Computed values

Q: What does phonons at Γ and the response to a field (r2SCAN+rVV10) give for MgCd4Te5 (I-4m2)?
A: The static dielectric constant used in AMSET is 9.7 and the ħω_po is 22 meV.

Task: estimate the DFT (r2SCAN) result for In3SiS4 (321) (I-43m) (remark: perhaps lowered by a distortion).
Answer: surface energy σ 0.01 J m⁻²

Q: What does DFT (r2SCAN) give for ScZrNi (Fmmm)?
A: The density ρ is 5.86 g cm⁻³, the ΔE vs. competing phases is 91 meV per atom, the cohesive energy (E_coh) is 5.06 eV atom⁻¹ and the DOS(EF) is 1.06 per eV per atom.

Q: What does HSEsol give for Be4GeTe5 (P3m1)?
A: The volume is 23.0 Å³ per atom.

Task: estimate the DFT (r2SCAN) result for Fe5Co3 (Im-3m).
Answer: modulus of rigidity 122 GPa and modulus of elasticity in tension 306 GPa

Q: What does DFT (r2SCAN) give for ScZr3 (Pm-3m)?
A: The α²F-weighted log-average phonon energy from r2SCAN is 12.8 meV, the r2SCAN London penetration depth λL in the clean limit is 66 nm, the intrinsic coherence length ξ0 from r²SCAN is 12 nm, the r2SCAN superconducting gap anisotropy on the Fermi surface is 43 % and the electron–phonon coupling constant times mean square phonon energy in r2SCAN is 276 meV².

Q: What does DFT (r2SCAN) give for TiGe2O6 (211) (P42/mnm)?
A: The surface energy σ is 1.03 J m⁻².

Task: estimate the Boltzmann equation in r2SCAN result for Tl6TeO12 (R-3) (temperature: 300).
Answer: r2SCAN BTE mode-averaged phonon linewidth normalized by frequency at room temperature 3.53 % and off-diagonal share of the lattice thermal conductivity at room temperature from r2SCAN Boltzmann transport 14.40 %

Q: What does DFT (r2SCAN) give for rhombohedral BaTiO3?
A: The maximum thickness-mode coupling k_t² for longitudinal bulk acoustic waves is 44.4 %, the d33,max is 164.8 pC/N, the e33,max is 5.95 C m⁻², the max. clamped-film piezoelectric constant e31,f is 11.02 C m⁻², the maximum longitudinal piezoelectric voltage coefficient is 122.4 mV m/N and the largest ratio of the squared effective piezoelectric coefficient e31,f to the absolute permittivity is 111.5 GPa.

Task: estimate the DFT (r2SCAN) result for In15AlO24 (Aea2).
Answer: E_f -1.90 eV atom⁻¹

Q: What does DFT (r2SCAN) give for Y10AuP5S4 (P4/mmm)?
A: The modulus of rigidity is 55 GPa and the modulus of elasticity in tension is 137 GPa.

Task: estimate the r2SCAN+rVV10 result for the (301) surface of Na2Sn2S3 (I213).
Answer: surface energy σ 0.49 J m⁻²

Task: estimate the hybrid DFT (HSE06) result for LuNbO4 (I41/amd).
Answer: E_f -3.14 eV atom⁻¹

Q: What does DFT (r2SCAN) give for In6TeO12 (R-3)?
A: The K0 is 171 GPa.

Task: estimate the the Bethe-Salpeter equation for an X-ray absorption spectrum (on r2SCAN's bands) result for Ga3OCl4 (P-1) (element: O).
Answer: BSE-calculated cross-section σ at the first peak of the oxygen K-edge NEXAFS spectrum 3.10 Mb

Task: estimate the r2SCAN, from the Fermi surface result for Sc3HfN4 (Pm-3m).
Answer: mean plasma energy ħω_p 5.07 eV

Task: estimate the r2SCAN+U result for BaCuO2 (Cmcm).
Answer: K0 89 GPa
Experiment gives BaCuO2 (Im-3m) a bulk modulus of 114 GPa.

Q: What does DFT (r2SCAN) give for MgO (P63/mmc)?
A: The E_f is -2.96 eV atom⁻¹.
In the lab, MgO (Fm-3m) shows a formation enthalpy of -601.7 kJ/mol, or -3.118 eV/atom (298 K, Kubaschewski thermochemical tables).

Q: What does r2SCAN+rVV10 give for CdZnGe2As4 (I-4)?
A: The volume is 23.6 Å³ per atom.

Q: What does r2SCAN+rVV10 give for Y2WO6 (P2/c)?
A: The volume is 12.3 Å³ per atom.
As measured, Y2WO6 (P212121) has a volume of 13.01 Å³/atom (diffraction).

Task: estimate the hybrid DFT (HSE06) result for Hg2TaNbO6 (P3).
Answer: volume 18.3 Å³ per atom

Task: estimate the Boltzmann equation in PET-MAD, on a structure that the potential relaxed and DFT didn't result for Al2TeO6 (P42/mnm) (temperature: 300).
Answer: off-diagonal share of the lattice thermal conductivity at room temperature in an MLIP-based BTE calculation 1.43 %, proportion of heat-carrying phonon scattering due to 4-phonon interactions at room temperature (Peierls-Boltzmann equation, machine-learning force field) 2.1 %, Λ at κ_cum/κL = 0.5 (MLP-based phonon BTE, 300 K) 84.4 nm, lattice contribution to the a-axis thermal conductivity at room temperature (MLFF + BTE) 28.61 W/(m K), κL along b at room temperature (BTE, MLIP) 28.61 W/(m K) and c-axis lattice thermal conductivity at room temperature from the Boltzmann transport equation with a machine-learned potential 35.21 W/(m K)

Task: estimate the r2SCAN+U result for Ba2CuO3 (P42/mmc).
Answer: magnetic moment 0.00 μB per atom

Task: estimate the DFT (r2SCAN) result for the (114) surface of SnGeSi2 (I-42d) (remark: may be polar).
Answer: surface energy σ 1.18 J m⁻²